Simulation summary

compound  symmetry  system  method  remark  result  lab value
Y₄Cu₂ZnGa  R-3m  -  PET-OMat-S (machine-learned potential)  -  formation energy from the elements -0.4 eV per atom  -
Ba₃GeO  Pm-3m  -  DFT-LDA  without LO-TO splitting  highest phonon wavenumber at q = 0 (without LO–TO splitting) 218 cm-1  -
In₂SiSTe₂  I4mm  -  OFR2  -  computed E_gap 0.0 eV  -
ordered Zn₀.₅Hg₀.₅Se₀.₂₅Te₀.₇₅  P3m1  -  HSE  -  computed E_gap 0.4 eV  -
SnSb₃  R-3m  uniaxially strained by +2% along [11-20]  SevenNet-l3i5 (machine-learned potential)  -  V/N 32 Å³/atom  -
CuGa₂AsS₂  I-4m2  -  r²SCAN  -  computed E_gap 0.4 eV  -
PdGe₂  Cmce  -  PET-OMat-S (machine-learned potential)  -  formation energy from the elements -0.2 eV per atom  -
ordered InP₀.₄As₀.₆  I-4m2  -  HSE  -  computed E_gap 0.7 eV  InP0.4As0.6 (alloy, F-43m): band gap = 0.79 eV (film, 77 K, photoluminescence)
CuAuLi8  I41/a  +0.5% biaxial strain in the (001) plane  CHGNet 0.3.0 (machine-learned potential)  -  V/N 16 Å³/atom  -
Y2OS2  P4/nmm  -  rVV10  -  computed E_gap 0.0 eV  -
Na4HgP2  R-3m  +1.5% uniaxial strain along [0001]  GGA-PBEsol  doubtful  ⟨ε∞⟩ 6.077; n∞ (orientational average) 2.465  -
Mo5Ag2  C2/m  -  PET-OMat-S (machine-learned potential)  -  V/N 16 Å³/atom  -
Ti₄TaAl₅  P4/mmm  -  MACE-MPA-0 (machine-learned potential)  -  lowest zone-centre optic mode frequency (negative when imaginary) 63.44 cm-1  -
ordered Cs₂Cd₀.₅Zn₀.₅Ge  C2/m  +3% equibiaxial strain in (001)  r²SCAN  -  distance from germanium to the furthest atom in its first coordination sphere 2.599 Å; lattice strain Δd/d0 of the (001) planes -2.941 %  -
Sc₈Fe₃RuPd₄  I4/mmm  +1% [001] uniaxial strain, lateral dimensions fixed  r²SCAN  -  near-Fermi-level density of states (DOS, window half-width ≈ 0.4 eV) 0.339 states/eV per atom; total energy per atom referenced to zero strain 0.966 meV/atom; uniaxial tensile stress (negative in compression) 2.150 GPa  -
Mn₂GeSe₄  I-42m  uniaxially strained by -2.4% along [001]  HSE12s  -  computed E_gap 2.1 eV  -
Ca₂HgO₃  P-3m1  -  r²SCAN  -  lowest zone-centre optic mode frequency (negative when imaginary) 77.99 cm-1  -
Mn₃S₂Se  P6₃mc  -  r²SCAN  -  magnetic moment 2.5 μ_B/atom  -
BeZn₂SSe₂  Imm2  -  GGA-PBEsol  -  formation energy from the elements -0.7 eV per atom  -
ordered Hf₀.₅Ti₁.₅CSe  P3m1  -  r²SCAN  -  V/N 14 Å³/atom  -
ordered Ta₀.₅Nb₀.₅NiSi  Pmn2₁  at a pressure of 12 GPa  r²SCAN+SOC  -  near-Fermi-level density of states (DOS, window half-width ≈ 0.4 eV) 0.538 states/eV per atom  -
HfZr₇C₄N  R3m  -  MACE-MPA-0 (machine-learned potential)  -  Voigt–Reuss–Hill shear modulus 92.52 GPa; VRH Young's modulus 231.9 GPa; second-order elastic constant C11 301.9 GPa; second-order elastic constant C12 99.00 GPa; second-order elastic constant C13 81.05 GPa; second-order elastic constant C33 286.2 GPa  -
Nb₃Mn₅Co₃Al  P3m1  -  PET-OMat-S (machine-learned potential)  -  lowest zone-centre optic mode frequency (negative when imaginary) 104.9 cm-1  -
CH7F5N6O2S  P-1  at 1 GPa  RS-DDH  -  computed min. direct gap 7.134 eV  -
Ni₇Sn  P-6m2  -  DFT-LDA  -  formation energy from the elements 0.0 eV per atom  -
KUCuS₃  Cmcm  uniaxially strained by +1.5% along [001]  BEEF-vdW  -  magnetic moment 0.3 μ_B/atom  -
Ca2PtAu  Amm2  -  r²SCAN  -  near-Fermi-level density of states (DOS, window half-width ≈ 0.2 eV) 0.332 states/eV per atom; Fermi-surface average of vF 7.095 10⁵ m/s  -
CeNiHg  P-62m  -  r²SCAN  -  formation energy from the elements -0.3 eV per atom  -
CaLaFe₄Ge₄  P4/mmm  -  GGA-PBEsol  -  magnetic moment 0.2 μ_B/atom  -
InBiTa₂O₈  I-4  fixed InBiV₂O₈ cell  mBJ  -  hole eff. mass (directional harmonic avg.) 2.432 m0  -
SrTiO₃ (strontium titanate)  Amm2  fixed BaTiO₃ cell  HSE  -  computed E_gap 3.7 eV  unstrained SrTiO3 (cubic perovskite, Pm-3m): band gap = 3.3 eV (indirect, approximate)
yttrium ruthenate pyrochlore  -  -3% equibiaxial strain in (001)  GGA-PBEsol  -  magnetic moment 0.1 μ_B/atom  -